Computed values

HRhS2 in Pmn2_1, (010) plane strained biaxially by -1%; r²SCAN+D3(BJ); average volume per atom 15.5 Å³/atom
AuSbS2 in Pnma; DFT-LDA; average volume per atom 22.1 Å³/atom
Cd3BeSeTe3 in Pmm2; HSE; average volume per atom 30.1 Å³/atom
Ti4Si3Pd in P4/mmm; PET-MAD-S 1.6 (machine-learned potential); average volume per atom 14.5 Å³/atom
ScNbCr4 in F-43m; GGA-PBEsol; average volume per atom 13.8 Å³/atom
AgAlSe2 in P-4m2, -1.2% biaxial strain in the (001) plane; DFT-LDA; average volume per atom 23.6 Å³/atom [expt.: unstrained AgAlSe2 (I-42d): volume 23.83 Å³/atom (diffraction)]
ordered In0.25Ga0.25Al0.5N in R3m, (0001) plane strained biaxially by -1.2%; DFT-LDA; average volume per atom 11.4 Å³/atom
K3OCl in P4/mbm; WC; average volume per atom 26.5 Å³/atom